Simulation summary

At the GGA-PBEsol level, As substituting for S in BaS2 in C2/c (6.25% As) shows a maximum local spin moment of 0.575 μB. According to LAK, a Zr-on-Ta substitution in Ta$_2$O$_5$ in No. 65 (Zr doping level: 25%) has a maximum local spin moment of 0.217 μB. According to GGA-PBE, NaCrSe2 in R-3m has a maximum local spin moment of 3.044 μB. Experiment gives it an ordered moment of 2.3 μB (for Cr, neutron diffraction). At the r²SCAN level, a sheet of BiCrS2Br2 in Pmm2 (1 layer) shows a maximum local spin moment of 3.088 μB. According to PW91, the (10-10) surface of MgNi2O3 in P-3m1 (10.3 Å film) has a maximum local spin moment of 1.516 μB. At the rev-vdW-DF2 level, a sheet of alpha-MoCl3 in C2/m (2 layers) shows a maximum local spin moment of 0.796 μB. According to HSE, K$_2$MgCrF$_6$ in No. 139 has a maximum local spin moment of 3.729 μB. According to GGA-PBEsol, a neutral C vacancy in CaCN$_2$ in No. 12 (biaxially strained by -0.5% in the (0001) plane, cell of 32 atoms) has a maximum local spin moment of 0.489 μB. According to DFT-LDA, a Zr-on-Y substitution in M-YTaO$_4$ (1 out of 4) (remark: doubtful: differences from other cells or methods may come from unequal k-meshes, smearings or other settings) has a maximum local spin moment of 0.032 μB. At the LAK level, ScTiAl$_2$O$_6$ in No. 146 shows a maximum local spin moment of 0.868 μB. According to r2SCAN+D3(BJ)-ATM, Li$_2$VAlO$_4$ (100) in No. 59 (film thickness 8.1 Å) has a maximum local spin moment of 1.448 μB. According to DFT-LDA, MnPS$_3$ in No. 12 (remark: not the ground state) has a maximum local spin moment of 4.059 μB. When it is measured, the ordered moment is 4.43 μB (for Mn, by neutron diffraction). According to PBEsol+U, a neutral Ba vacancy in rhombohedral BaTiO$_3$ (35-atom supercell) has a maximum local spin moment of 0.111 μB. According to GGA-PBEsol, MnFeNi$_2$ (100) in No. 119 (film thickness 7.0 Å) (remark: not the ground state) has a maximum local spin moment of 3.555 μB. According to DFT-LDA, GaFeF5 in C2/m has a maximum local spin moment of 3.606 μB. At the SCAN level, an Al-on-Si substitution (site 4 of 5) in ordered Ge$_{0.5}$Si$_{2.5}$N$_4$ in No. 6 (Al doping level: 20%) shows a maximum local spin moment of 0.121 μB. According to GGA-PBEsol, Li$_2$VO$_2$ in No. 12 has a maximum local spin moment of 2.271 μB. According to PBE+U, ordered Ni$_2$Si$_{0.5}$Ge$_{0.5}$O$_4$ in No. 216 (remark: doubtful) has a maximum local spin moment of 1.787 μB. At the r2SCAN+rVV10 level, LiCoF$_4$ (010) in No. 14 (film thickness 7.2 Å) (remark: not the ground state) shows a maximum local spin moment of 2.929 μB. According to vdW-DF-cx, MnHfO3 in R3c has a maximum local spin moment of 4.390 μB. According to DFT-LDA, TiCrCl$_6$ in No. 146 has a maximum local spin moment of 2.859 μB. According to r²SCAN, a neutral W antisite on the Zn site in cubic double perovskite Ba$_2$ZnWO$_6$ (40-atom supercell) (remark: doubtful: two programs disagree under PBEsol) has a maximum local spin moment of 1.416 μB. According to RPBE, a freestanding sheet of ordered TiCl$_{1.5}$Br$_{1.5}$ has a maximum local spin moment of 0.801 μB. At the GGA-PBE level, SrCrO$_2$ in No. 123 shows a maximum local spin moment of 2.903 μB.